Simulation summary

When SrBi$_{2}$S$_{6}$ (P$\bar{3}$1m) (uniaxial [1$\bar{1}$00] strain of +1%) is calculated with HSE06, the mean atomic volume is 28 Å³/atom.
We ran r2SCAN on MgCdHg3S5 (R3m) and found that its conduction-band effective mass is 0.08 m₀.
When CuZn$_{2}$GaTe$_{4}$ (I$\bar{4}$2m) (+0.8% biaxial strain parallel to (100)) is calculated with HSE06, the calculated smallest valence-to-conduction band gap at the same k-point is 1.636 eV, the strain energy is 0.785 meV/atom and the mean biaxial stress (tension positive) is 0.545 GPa.
When CdHgZn$_{2}$S$_{4}$ (P3m1) is calculated with r2SCAN, the mean atomic volume is 23 Å³/atom.
We ran PBEsol on Pd2InGa (Cmmm) and found that its mean atomic volume is 16 Å³/atom.
When N (P$\bar{1}$) is calculated with BEEF-vdW, the lowest ω$_{opt}$(Γ) (< 0 if imaginary) is 62.82 cm⁻¹.
We ran r2SCAN on CuPt-ordered In$_{0.5}$Al$_{0.5}$P (pressurized to 3 GPa) and found that its volume change is -3.484 %.
When PbHg$_{3}$TeSe$_{3}$ (Cm) is calculated with PBEsol (remark: doubtful), the orientationally averaged electronic relative permittivity ε$_{r}$,∞ is 13.59 and the static refractive index n(0) averaged over directions is 3.686.
When Zr$_{2}$VFe$_{3}$ (R$\bar{3}$m) (pressurized to 12 GPa) is calculated with LDA (remark: doubtful: the result may owe much to the strain of another method's geometry), the magnetization M is 0.4 μB/atom.
When Cs3AuCl2 (I4/mmm) is calculated with PBEsol, the C$_{13}$ is 3.92 GPa, the C$_{33}$ is 31.27 GPa, the C$_{44}$ is 3.27 GPa, the Poisson's ratio (Voigt–Reuss–Hill average) is 0.301, the speed of sound (longitudinal, polycrystalline) is 2.188 km s⁻¹ and the v$_{t}$ (polycrystal) is 1.167 km s⁻¹.
When In$_{5}$P$_{2}$AsSb$_{2}$ (R3m) is calculated with r2SCAN, the lowest ω$_{opt}$(Γ) (< 0 if imaginary) is 28.35 cm⁻¹.
We ran MACE-MPA-0 (machine-learned potential) on Ga2O3 (Pbcn) and found that its mean atomic volume is 10 Å³/atom. Experiment gives Ga2O3 (C2/m) a volume of 10.44 Å³/atom (273 K, diffraction).
When Mg3HgZn4Se8 (P3m1) is calculated with r2SCAN (remark: doubtful), the average κ$_{L}$ at 300 K is 3.341 W/mK, the phonon thermal conductivity along the c-axis at 300 K is 1.001 W/mK and the isotopically pure lattice thermal conductivity κ$_{pure}$ at 300 K, averaged over x, y and z is 3.517 W/mK.
When Cu$_{2}$Co (P$\bar{3}$m1) is calculated with HSE06 (remark: doubtful), the mean atomic volume is 12 Å³/atom.
When HfWSe$_{2}$Te$_{2}$ (P$\bar{6}$m2) is calculated with HSE06 (remark: doubtful: it includes the strain energy of another functional's geometry), the formation energy per atom is -0.5 eV atom⁻¹.
We ran MACE-MPA-0 (machine-learned potential) on Mg$_{3}$PtCu$_{2}$ (P4/mmm) (remark: doubtful: the cell is unstable against strain in DFT) and found that its bulk modulus B is 78 GPa.
When ordered Mg$_{0.5}$Zn$_{0.5}$S (I$\bar{4}$2d) is calculated with HISS, the mean atomic volume is 21 Å³/atom.
We ran HSE06 on FrAgF$_{5}$ (C2/m) (+2% biaxial strain in (010), no Poisson relaxation) and found that its average DOS within approximately ±0.2 eV of the Fermi level is 0.061 states/eV per atom.
When PbBiO$_{2}$Br (I4mm) is calculated with WC, the mean atomic volume is 20 Å³/atom.
When NiAu4Ag (P4/mmm) is calculated with SevenNet-l3i5 (machine-learned potential), the mean atomic volume is 17 Å³/atom.
We ran PET-OMat-S (machine-learned potential) on YRuGa (P$\bar{6}$2m) and found that its polycrystalline shear modulus in the Voigt-Reuss-Hill approximation is 42.11 GPa, its E$_{VRH}$ is 112.3 GPa, its C$_{11}$ is 163.6 GPa, its C$_{12}$ is 93.64 GPa, its C$_{13}$ is 88.02 GPa and its C$_{33}$ is 148.0 GPa.
We ran r2SCAN+SOC on Pd$_{4}$Zn$_{2}$CdSn (P4/mmm) and found that its formation energy per atom is -0.5 eV atom⁻¹.
We ran rev-vdW-DF2 on MoRu3Si2 (P4/mmm) (remark: doubtful: it includes the strain energy of another functional's geometry) and found that its formation energy per atom is -0.4 eV atom⁻¹.
When TiMoRuPt (Ama2) is calculated with HSE06, the calculated band gap is 0.0 eV.
We ran LDA on SnO$_{2}$ (Cc) and found that its mean atomic volume is 21 Å³/atom. In the lab, SnO2 (P42/mnm) shows a volume of 11.92 Å³/atom (diffraction).
We ran LDA on KO$_{4}$Cl (I$\bar{4}$2m) and found that its mean atomic volume is 15 Å³/atom. In experiments on KO4Cl (Pnma), the volume is 14.80 Å³/atom (120 K, diffraction).
We ran LDA on SnCSi (Imm2) and found that its mean atomic volume is 16 Å³/atom.
When TlVOBr3Cl (P1) is calculated with r2SCAN+rVV10 (remark: doubtful), the conduction-band effective mass is 1.21 m₀.
We ran PBEsol on NaLiV$_{2}$S$_{4}$ (P$\bar{3}$m1) and found that its mean atomic volume is 15 Å³/atom.
We ran B3PW91 on GaGe$_{3}$C$_{3}$N (Pm) (at the lattice parameters of GaSi$_{3}$C$_{3}$N) and found that its calculated band gap is 3.6 eV.
When BaPbSe$_{2}$ (P6$_{3}$/mmc) is calculated with SG4, the C$_{33}$ is 80.63 GPa, the C$_{44}$ is 32.96 GPa, the Poisson's ratio (Voigt–Reuss–Hill average) is 0.290, the speed of sound (longitudinal, polycrystalline) is 3.359 km s⁻¹, the v$_{t}$ (polycrystal) is 1.826 km s⁻¹ and the θ$_{D}$^el is 192.3 K.
We ran PBEsol on ordered Hf$_{0.5}$Ti$_{0.5}$Au (P4mm) (-2.25% biaxial strain parallel to (001)) (remark: without LO-TO splitting) and found that its ω$_{max}$(Γ) is 259 cm⁻¹.